tetragonal TaSiP (#129)
functional: hybrid DFT (HSE06)
average volume per atom: 15 A^3/atom

tetragonal Mn₃Si₄ (#139), spins alternating (110) planes
functional: MS-B86bl
remark: doubtful: it includes the strain energy of another functional's geometry
E − EFM (FM-initialized reference): 15.65 meV per Mn atom

tetragonal GeSe₂ (#122), +2.4% biaxial strain in the (001) plane
functional: GW (G₀W₀@HSE06)
theoretical smallest direct gap: 3.448 eV
lab value: unstrained GeSe2 (P21/c): band gap 2.5 eV (crystalline)

monoclinic Mn₄Pd₈MgGaBi₂ (#12)
functional: DFT-PBEsol
net spin moment: 1.1 μB/atom

rhombohedral In₂ZrCl₆ (#148)
functional: DSH
theoretical smallest direct gap: 4.429 eV

trigonal SnVS₄ (#164)
functional: MS-B86bl
theoretical energy band gap: 0.0 eV

hexagonal CdScAu (#189), on the lattice of MgScAu
functional: DFT (LDA)
DOS within ~0.2 eV of EF: 0.785 states/eV per atom

Ta3Nb4Fe (P4/mmm), spins ferromagnetic
functional: DFT-PBEsol
net spin moment: 0.1 μB/atom

orthorhombic ordered FeCo₂Si₁.₅Ge₀.₅ (#25), +2% uniaxial strain along [001]
functional: vdW-DF-cx
net spin moment: 0.4 μB/atom

tetragonal Ni₂InSn₃ (#115)
functional: AM05
DOS within ~0.4 eV of EF: 0.360 states/eV per atom

tetragonal WRu₈ (#139)
functional: DFT (r2SCAN)
mass per unit volume: 13.25 g/cm³
average distance from each atom to its closest neighbor: 2.672 angstrom
lattice parameter along the a axis: 8.088 angstrom
cell parameter along the c axis: 3.801 angstrom
average of the 8 shortest interatomic distances from the Ru site: 2.683 angstrom

cubic BaYPd₄ (#216)
functional: DFT (r2SCAN)
ΔEf: -0.6 eV per atom

rhombohedral Ag₃AuS₂ (#155)
functional: SG4
theoretical smallest direct gap: 1.483 eV

tetragonal Cs₃OsS₄ (#139)
functional: DFT-PBEsol
average volume per atom: 31 A^3/atom

trigonal Ti₄Ga₂GeC (#164)
functional: rMS-RPBEl
DOS within ~0.2 eV of EF: 0.647 states/eV per atom

trigonal Cr₃NbHf₂N₆ (#156), at 2.5 GPa
functional: HSEsol
theoretical energy band gap: 0.0 eV

cubic Cs₂TlBiCl₆ (#225)
functional: vdW-DF2
ΔEf: -1.9 eV per atom

SnS2, sheet, +3% biaxial strain in its plane
functional: HSE06@PBE
theoretical smallest direct gap: 2.651 eV

cubic Fe₃Pt (#223), spins parallel
functional: BEEF-vdW
theoretical energy band gap: 0.0 eV

epsilon-Ag₃Sn (#59), -1% biaxial strain in the (100) plane
functional: PET-OMat-S (machine-learned potential)
average volume per atom: 19 A^3/atom
lab value: unstrained Ag3Sn (Pmmn): volume 18.49 Å³/atom (diffraction)

SrAgSn (P-62m)
functional: HSE12s
average volume per atom: 27 A^3/atom

tetragonal Y₂CoCu (#123)
functional: DFT-PBEsol
remark: not the ground state
average volume per atom: 19 A^3/atom

orthorhombic CsCuSe (#63)
functional: HLE17
electron effective mass m*: 0.50 m_0

monoclinic ordered Cd₀.₂Zn₀.₈S₀.₄Te₀.₆ (#8)
functional: AM05
remark: doubtful: it includes the strain energy of another functional's geometry
ΔEf: -0.4 eV per atom